Calculated properties

Crystal	Space group	System	Method	Remark	Result	expt.
Mg3CdO4	Pm-3m	+2% biaxial strain in the (110) plane	PBEsol	-	V/N 11 Å^3/atom	-
CdPt2Ca	Fm-3m, #225	-	r2SCAN	-	min. optical phonon freq. at Γ (imag. as negative) 66.83 1/cm	-
SnMgO3	R32, #155	cell parameters taken from CdSnO3	PBEsol	-	elastic tensor component C33 182.8 GPa; elastic tensor component C44 48.42 GPa; Poisson's ratio (Voigt–Reuss–Hill average) 0.229; longitudinal acoustic velocity (polycrystalline average) 5.563 km/s; transverse sound velocity v_t of the polycrystalline aggregate 3.299 km/s; θ_D from elastic constants 464.1 K	-
MoWSiN	Pmm2, #25	-	PBE	without LO-TO splitting	highest phonon wavenumber at q = 0 (without LO–TO splitting) 508 1/cm	-
HfSiC2	Cm, #8	+1.2% [001]/[010] shear strain	HSE06@PBE	-	theoretical minimum direct band gap 1.570 eV	-
TiSiC2	P63mc, #186	-	PBE	-	formation energy per atom -0.1 eV/atom	-
1T-TiSe2	P-3m1, #164	-	optB88-vdW	-	DOS within ~0.2 eV of E_F 0.284 states/eV per atom; mean carrier speed at the Fermi energy 3.459 10⁵ m/s; Voigt–Reuss–Hill shear modulus 22.56 GPa; polycrystalline Young's modulus (Hill) 55.72 GPa; elastic tensor component C11 108.0 GPa; elastic tensor component C12 25.50 GPa	C11 120 GPa (trigonal, single crystal, inelastic neutron scattering), C12 42 GPa (trigonal, single crystal, inelastic neutron scattering)
W2S3Se	Cm	-	PBE+D3(BJ)	-	lattice constant a 12.42 Å; lattice parameter b 3.188 Å; c lattice constant 11.03 Å; mass density 8.349 g/cm³; nearest-neighbor distance averaged over all atoms 2.425 Å; β (conventional cell) 98.31 degrees	-
HgMg2SeTe2	P3m1, #156	-	PBEsol	-	θ_D from elastic constants 168.4 K	-
SnSi4C5	R3m, #160	+4.5% [1-100]/[0001] shear strain	GFN1-xTB (tight binding)	-	theoretical minimum direct band gap 2.467 eV	-
PtNa2GeO4	P-3m1, #164	-	PBEsol	-	mass density 5.540 g/cm³; nearest-neighbor distance averaged over all atoms 2.110 Å; lattice constant a 3.196 Å; c lattice constant 12.80 Å; average Pt-site bond length (6 nearest neighbors) 2.081 Å	-
TaTlCa2O6	P4/mmm, #123	-	SevenNet-0 (machine-learned potential)	-	min. optical phonon freq. at Γ (imag. as negative) -200.2 1/cm	-
wurtzite HgTe	P63mc	-	SevenNet-l3i5 (machine-learned potential)	-	min. optical phonon freq. at Γ (imag. as negative) 20.87 1/cm	-
AlGaPSb	Pmm2, #25	+2% (010) biaxial strain	PET-OMat-S+D3(BJ) (machine-learned potential)	-	min. optical phonon freq. at Γ (imag. as negative) 75.10 1/cm	-
Al2PAs	Cm, #8	cell parameters taken from Ga2PAs	PBE	without LO-TO splitting	highest phonon wavenumber at q = 0 (without LO–TO splitting) 414 1/cm	-
Ti3ZrN4Cl4	Cmm2, #35	-	LDA	doubtful: it includes the strain energy of another functional's geometry	formation energy per atom -1.9 eV/atom	-
Cr2WTiC2	P4mm, #99	-	SevenNet-0 (machine-learned potential)	-	formation energy per atom -0.4 eV/atom	-
Al2SeS	P-6m2, #187	-	PBE+D3(BJ)	-	formation energy per atom -0.8 eV/atom	-
ZnSnO2	Pm	-	PBE+D3(BJ)	-	mass density 5.970 g/cm³; nearest-neighbor distance averaged over all atoms 2.076 Å; lattice constant a 4.794 Å; lattice parameter b 3.399 Å; c lattice constant 11.09 Å; β (conventional cell) 93.26 degrees	-
Cu2Li7N3	R-3m, #166	-	MACE-MPA-0+D3(BJ) (machine-learned potential)	-	min. optical phonon freq. at Γ (imag. as negative) -201.1 1/cm	-
NbTa3O10	Pm, #6	(001) biaxial strain, ε_∥ = -3.6%, ε_⊥ = 0	PBE0@PBE	-	theoretical minimum direct band gap 5.573 eV	-
RuFeCSe	-	sheet, on the lattice of RuFeCTe	PBEsol	-	work function Φ 4.8 eV	-
Ni2CoFeB2	Fmm2, #42	-	PBEsol	-	formation energy per atom -0.3 eV/atom	-
Nb2TaZr2N5	Imm2, #44	under uniaxial strain of +3% in the [100] direction	r2SCAN	-	lattice constant a 3.257 Å; lattice parameter b 4.448 Å; c lattice constant 15.68 Å; mass density 9.051 g/cm³; nearest-neighbor distance averaged over all atoms 2.219 Å; minimum distance from N to its nearest neighbors 2.194 Å	-
MnCdSeTe	Cm, #8	under uniaxial strain of +0.75% in the [100] direction	HSE06	-	net magnetic moment μ 0.0 μ_B/atom	-
WSiC2	P3m1, #156	+3% [1-100]/[0001] shear strain	PET-OMat-S (machine-learned potential)	-	elastic strain energy 1.440 meV atom⁻¹; shear component of the stress tensor 1.016 GPa	-
GaCuI4	P2/m, #10	-	PET-OMAD-S+D3(BJ) (machine-learned potential)	-	B_0 32 GPa	-
TaCrTe4	P2/m, #10	under uniaxial strain of +1% in the [010] direction	rev-vdW-DF2	-	net magnetic moment μ 0.4 μ_B/atom	-
SnPb	R-3m, #166	-	PBE	-	theoretical E_gap 0.0 eV	-
AlGaO3	R3c, #161	-	r2SCAN	doubtful: it includes the strain energy of another functional's geometry	formation energy per atom -2.7 eV/atom	-
InZn2LaAs	P4/nmm, #129	-	PBE	-	lattice constant a 4.705 Å; c lattice constant 10.09 Å; mass density 6.833 g/cm³; nearest-neighbor distance averaged over all atoms 2.765 Å	-
ZnGeN2	R3m, #160	-	PET-OMAD-S (machine-learned potential)	without LO-TO splitting	highest phonon wavenumber at q = 0 (without LO–TO splitting) 762 1/cm	ZnGeN2 (Pna21): highest zone-centre phonon 785.9 cm⁻¹ (single crystal, polarized micro-Raman)